Simulation summary

[BEEF-vdW] PtTiS2Se2 (space group P-3m1) (remark: doubtful: it relaxed to a cell whose proportions differ from the given one's by over 8%): elastic constant C33 = 11.59 GPa, elastic constant C44 = 4.09 GPa, Poisson's ratio νH in the Hill approximation = 0.229
[DFT-PBEsol] NiRu2 (space group I4/mmm): density of states within about 0.2 eV of the Fermi energy = 1.200 states/eV per atom, avg. Fermi velocity vF = 3.773 10⁵ m/s, Hill shear modulus = 156.1 GPa, E_VRH = 396.7 GPa, elastic constant C11 = 538.5 GPa, elastic constant C12 = 130.1 GPa
[DFT-PBEsol] Zn2Ge (space group Fm-3m) (remark: without LO-TO splitting): ω_max(Γ) = 170 cm⁻¹
[DFT-r2SCAN] wurtzite-stannite ZnAg2SiS4, biaxial ε∥ = -2%, (001) plane: total (electronic + ionic) dielectric constant = 8.4
[DFT-PBEsol] AuIn3P4 (space group I-42m) (remark: without LO-TO splitting): ω_max(Γ) = 319 cm⁻¹
[DFT-r2SCAN] HfTi2Au2NiAl3 (space group Amm2): crystal density = 9.122 g/cm³, average nearest-neighbor distance ⟨dNN⟩ = 2.549 Å, unit-cell edge length a = 3.884 Å, length of lattice vector b = 11.53 Å, c = 6.565 Å, average nearest-neighbor distance at the 9-coordinate Au site = 2.730 Å
[DFT-r2SCAN] PdZr2Si2 (space group C2/m): mean atomic volume = 17.0 Å³/atom
[DFT (LDA)] Ru2SrGeAs (space group I4mm), biaxial ε∥ = +3%, (001) plane: mean atomic volume = 18.9 Å³/atom
[DFT-r2SCAN] cassiterite (tin dioxide), biaxial ε∥ = -1%, (110) plane: mean atomic volume = 11.9 Å³/atom; vs measured: unstrained SnO2 (P42/mnm): volume = 11.97 Å³/atom (diffraction)
[HSE03] RhAsTe (space group Pmn21): computed energy gap = 0.00 eV
[DFT-PBEsol] Cu3CoTi4 (space group P4mm): incompressibility = 152 GPa
[SCAN+rVV10] CuNiLa2 (space group Amm2): mean atomic volume = 23.4 Å³/atom
[DFT-r2SCAN] Ir3Fe (space group P4/mmm), biaxial ε∥ = +2.4%, (110) plane: mean atomic volume = 14.3 Å³/atom
[DFT-HSE06] GaSc2Y3N6 (space group C2/m): mean atomic volume = 12.7 Å³/atom
[DFT (LDA)] InSnBi (space group F-43m): ΔEf = 0.11 eV per atom
[DFT-HSE06] Y2ScAg (space group P4mm), on the lattice of Y2ScZn: density of states within about 0.2 eV of the Fermi energy = 1.237 states/eV per atom, avg. Fermi velocity vF = 2.602 10⁵ m/s